formula; symmetry; case; functional; remark; calculated energy gap [eV]; experimental value
Zr₂TiSSe₅; Cm, #8; at p = 4 GPa; GFN1-xTB (tight binding); doubtful: it relaxed to a cell whose proportions differ from the given one's by over 8%; 0.00; -
ordered Cd₀.₅Hg₀.₅S₀.₅Te₀.₅; P3m1, #156; uniaxially strained by +1% along [0001]; PBE0; -; 0.53; -
orthorhombic LaTaO₄; -; -; r²SCAN+rVV10; -; 3.85; -
cubic MgPb₂TeO₆; -; (001)-plane biaxial strain: -0.75%; B3LYP; doubtful: the step to a band edge, which was taken from another method's bands, may not hold here; 4.46; -
LiAsSe₂; Cc, #9; -; HSE06@PBE; -; 1.11; band gap 1.11 eV (powder)
ordered ZnS₀.₅Se₀.₅; Pmn2₁, #31; -; HSE06; -; 2.81; -
InAgOTe; P3m1, #156; lattice parameters set to YAgOTe values; r²SCAN+D3(BJ)-ATM; -; 0.00; -
TaSnSe4; P-3m1; -; LDA; -; 0.00; -
In₄Ga₃As₇; R3m, #160; -; PBE+D3; -; 0.00; -
Hf₃VB₄; Pm, #6; -; PBE; -; 0.00; -
K₂ZrMoO₆; P4/mmm, #123; at p = 8 GPa; SCAN; -; 0.00; -
NaSbP2; Fd-3m; -; PBEsol; -; 0.00; -
Nb4VSe8; P63/mmc; at 8 GPa; HSE06; -; 0.00; -
InAl₂AsSb₂; Cm, #8; -; GW (G₀W₀@LDA); -; 0.98; -
AlGaAs2; P3m1; on the lattice of AlGaP2; GW (G₀W₀@LDA); -; 1.64; -
NaLiTaVO₆; R3, #146; (112̄0)-plane biaxial strain: +1.2%; LDA; -; 2.15; -
I₂O₅; P2₁/c, #14; -; rev-vdW-DF2; -; 2.48; -
Nb2Mo2CN3; P3m1; -; PBEsol; -; 0.00; -
PbHgTe₂; R3̄m, #166; -; HSEsol; -; 0.00; -
LuPtBi; P4₂/mmc, #131; -; r2SCAN; -; 0.00; -
MgCdZnS3; P3m1; -; GW (G₀W₀@PBE); -; 2.68; -
CdZnSSe; R3m; -; r2SCAN; -; 1.11; Cd0.5Zn0.5S0.5Se0.5 (wurtzite, P63mc): band gap 2.43 eV (film, 300 K, optical transmission)
MoRu₂Al; Fm3̄m, #225; at p = 3 GPa; PBE; -; 0.00; -
Pd₅TlSe; P4/mmm, #123; -; LDA; -; 0.00; -
ordered K₁.₅Na₀.₅O; Pn3̄m, #224; at p = 4 GPa; revTPSS; -; 1.88; -
ordered Ba₂Mg₀.₅Zn₀.₅As₂; I222, #23; (001)-plane biaxial strain: -1.5%; HSE06@PBE; doubtful: the step to a band edge, which was taken from another method's bands, may not hold here; 1.32; -
ordered W₀.₅Mo₀.₅Se₀.₂₅Te₁.₇₅; P3m1, #156; (0001)-plane biaxial strain: -2%; HSE06@PBE; -; 0.92; -
ordered Na₀.₅K₀.₅Cl; R3̄m, #166; -; HSE06@PBE; -; 6.22; -
PbCdSSe; P4/mmm, #123; -; HSE06; -; 0.00; -
ordered In₀.₇₅Ga₀.₂₅Se₀.₇₅S₀.₂₅; -; ultrathin sheet, under an in-plane biaxial strain of -1.5%; r2SCAN; -; 2.07; -
Pt2SiGe; Pmc21; -0.75% uniaxial strain along [100]; TPSS; -; 0.00; -
Ba₂YZn₄O₈; Cmmm, #65; lattice parameters set to Ba₂YCu₄O₈ values; PBE; -; 0.00; -